* Ga₂AlP₃ (space group P3m1, no. 156), +2.4% (0001) biaxial strain: DFT-PBEsol (remark: without LO-TO splitting) highest zone-center phonon 452 cm⁻¹
* TiGa₃N₄ (space group Pm3̄m, no. 221): SevenNet-0 (machine-learned potential) (remark: without LO-TO splitting) highest zone-center phonon 413 cm⁻¹
* RhO₂, isolated sheet, -2% equibiaxial in-plane strain: DFT-PBEsol (remark: without LO-TO splitting) highest zone-center phonon 582 cm⁻¹
* β′-AgZn (space group Pm3̄m, no. 221): optB88-vdW (remark: without LO-TO splitting) highest zone-center phonon 142 cm⁻¹
* ordered Sc₀.₅In₀.₅N (space group Pmn2₁, no. 31), +2.4% axial strain in the [001] direction: DFT-PBEsol (remark: without LO-TO splitting) highest zone-center phonon 619 cm⁻¹
* MgPbO2 (space group P4/nmm), +0.8% uniaxial strain along [001]: DFT-PBEsol (remark: without LO-TO splitting) highest zone-center phonon 644 cm⁻¹
* Ruddlesden-Popper Sr2TiO4 (space group I4/mmm), at 15 GPa: DFT-PBEsol (remark: without LO-TO splitting) highest zone-center phonon 663 cm⁻¹; vs experiment: Sr2TiO4 (I4/mmm) at ambient pressure: highest zone-centre phonon = 578 cm⁻¹ (powder, Raman)
* InIr (space group Pm3̄m, no. 221): DFT-PBEsol (remark: without LO-TO splitting) highest zone-center phonon 163 cm⁻¹
* Cu2ZrPd (space group P4/mmm): EAM (force field) (remark: without LO-TO splitting) highest zone-center phonon 262 cm⁻¹
* smithsonite (ZnCO3) (space group R-3c): MACE-MPA-0 (machine-learned potential) (remark: without LO-TO splitting) highest zone-center phonon 1362 cm⁻¹; vs experiment: highest zone-centre phonon = 1408 cm⁻¹ (powder, Raman)
* rock-salt NbC (space group Fm-3m), +1.6% biaxial strain in the (001) plane: optB88-vdW (remark: without LO-TO splitting) highest zone-center phonon 525 cm⁻¹; vs experiment: unstrained NbC (Fm-3m): zone-centre TO phonon = 17 THz (zone-centre optical mode, TO and LO not distinguished)
* YPtBi (space group F4̄3m, no. 216): PW91 (remark: without LO-TO splitting) highest zone-center phonon 154 cm⁻¹
* zinc-blende GaSb, -3% axial strain in the [111] direction: PET-OMAD-S (machine-learned potential) (remark: without LO-TO splitting) highest zone-center phonon 223 cm⁻¹; vs experiment: unstrained GaSb (zinc blende, F-43m): highest zone-centre phonon = 225.6 cm⁻¹ (Raman scattering)
* zinc-blende CdSe (space group F4̄3m, no. 216): PET-OMat-S (machine-learned potential) (remark: without LO-TO splitting) highest zone-center phonon 155 cm⁻¹; vs experiment: zone-centre TO phonon = 169 cm⁻¹ (zincblende, 300 K)
* LiAsI₄ (space group C2/m, no. 12): PBEsol+D3 (remark: without LO-TO splitting) highest zone-center phonon 284 cm⁻¹
* 2H delafossite CuAlO₂, -3% axial strain in the [0001] direction: CHGNet 0.3.0 (machine-learned potential) (remark: without LO-TO splitting) highest zone-center phonon 751 cm⁻¹; vs experiment: unstrained CuAlO2 (delafossite, R-3m): highest zone-centre phonon = 767 cm⁻¹ (powder, Raman spectroscopy)
* wurtzite BeSe (space group P6₃mc, no. 186): revPBE+D3(BJ) (remark: without LO-TO splitting) highest zone-center phonon 591 cm⁻¹; vs experiment: BeSe (F-43m): highest zone-centre phonon = 501 cm⁻¹ (film, Raman scattering)
* Hg₃P₂ (space group Pn3̄m, no. 224): SevenNet-0 (machine-learned potential) (remark: without LO-TO splitting) highest zone-center phonon 164 cm⁻¹
* In2O (space group Pn-3m): AM05 (remark: without LO-TO splitting) highest zone-center phonon 319 cm⁻¹
* β-H₂CoO₂: rev-vdW-DF2 (remark: without LO-TO splitting) highest zone-center phonon 3602 cm⁻¹; vs experiment: highest zone-centre phonon = 3630 cm⁻¹ (powder, 295 K, infrared absorption)
* Sc₃Ti₂N₃O₄ (space group I4̄m2, no. 119): SevenNet-0 (machine-learned potential) (remark: without LO-TO splitting) highest zone-center phonon 882 cm⁻¹
* Co₂NiGe₆ (space group P3̄m1, no. 164): DFT (LDA) (remark: without LO-TO splitting) highest zone-center phonon 269 cm⁻¹
* double perovskite Ba₂ZnMoO₆, pressurized to 16 GPa: DFT-r2SCAN (remark: without LO-TO splitting) highest zone-center phonon 862 cm⁻¹; vs experiment: Ba2ZnMoO6 (Fm-3m) at ambient pressure: highest zone-centre phonon = 785 cm⁻¹ (powder, Raman)
* ZrPtSi (space group Pnma, no. 62), +1.5% (001) biaxial strain: DFT-PBEsol (remark: without LO-TO splitting) highest zone-center phonon 379 cm⁻¹